Calculated properties

Crystal	Symmetry	Case	Theory	Volume [Å³ per atom]	experimental value
aluminum tin silicide Al₂SnSi₂	Pmma, No. 51	spin-unpolarized	r²SCAN	20.7	-
N₂O₇Si	P1, No. 1	-	r²SCAN+rVV10	12.7	-
Bi₄C₃Sc	R3m, No. 160	-	r²SCAN+rVV10	23.4	-
CrZn3P4	C2/m	-	r²SCAN+rVV10	15.5	-
lanthanum telluride La₂Te₃	P-4m2, No. 115	spin-unpolarized	r²SCAN+rVV10	35.7	-
Ca3SiSe5	P21	-	r²SCAN	28.7	-
calcium palladium titanium oxide CaPd₃Ti₄O₁₂	Im-3, No. 204	-	r²SCAN	10.5	volume 10.54 Å³/atom (300 K, diffraction)
palladium copper hydride Pd₂Cu₂H	Cmce, No. 64	-	r²SCAN	11.1	-
AgSbO3	P-1	-	r²SCAN	13.9	AgSbO3 (Fd-3m): volume 13.44 Å³/atom (298 K, diffraction)
CuNiCoSnS4	P2	-	r²SCAN+rVV10	18.7	-
magnesium zirconium tin oxide MgZr₂SnO₆	P2₁/c, No. 14	-	r²SCAN+rVV10	12.7	-
scandium indium nitride ScInN₂	P-3m1, No. 164	-	r²SCAN	12.0	-
cobalt silver arsenide CoAgAs	P2₁/m, No. 11	-	r²SCAN+rVV10	14.8	-
GeMn₃Si₂Ti₃	Pnma, No. 62	-	r²SCAN	14.5	-
lithium zinc germanide LiZnGe₃	Pmc2₁, No. 26	-	r²SCAN	19.1	-
bismuth molybdenum oxide BiMoO₄	P2₁/c, No. 14	-	r²SCAN+rVV10	13.0	-
Ga₄O₂₄Sr₇Ta₄Ti	P1, No. 1	-	r²SCAN	12.3	-
barium calcium sulfide BaCaS₂	Pmmn, No. 59	-	r²SCAN	28.1	-
intermetallic Fe₃Co₄	C2/m, No. 12	-	r²SCAN	11.3	-
SSb₂Se₃Sn	Pnma, No. 62	-	r²SCAN+rVV10	27.6	-
LiMgN₈Ti₄V₂	C222, No. 21	-	PBEsol	8.9	-
NbO2(CO2)	R-3m	-	r²SCAN+rVV10	13.3	-
tantalum oxide TaO₂	P2₁/c, No. 14	-	r²SCAN+rVV10	11.6	TaO2 (I41/a): volume 11.31 Å³/atom (diffraction)
magnesium vanadium oxide Mg₃VO₄	R-3m, No. 166	-	r²SCAN	9.4	-
La4Ni3O8	I4/mmm	-	r²SCAN+U	13.9	volume 13.72 Å³/atom (diffraction)
intermetallic ThZr₃Ni₂	Fmm2, No. 42	-	r²SCAN	19.5	-
titanium iridium oxide TiIr₂O₆	Pbcn, No. 60	-	r²SCAN	10.5	-
intermetallic Mg₂Au	Pnma, No. 62	-	r²SCAN	18.9	volume 19.01 Å³/atom (diffraction)
Cu₂O₆Se	P-1, No. 2	-	r²SCAN+rVV10	12.4	-
LiSTeY	P3m1, No. 156	-	r²SCAN+rVV10	26.3	-
InNbRuS5	Pm	-	r²SCAN+rVV10	19.9	-
BaLa5Ga3	P-1	-	r²SCAN	33.9	-